Computed values

[SOGGA11-X] UO3 (P212121), +5.4% shear strain between [100] and [010]: calculated smallest valence-to-conduction band gap at the same k-point = 6.246 eV; vs experimental value: unstrained UO3 (P21): band gap 2.17 eV (experimental value quoted from Idriss)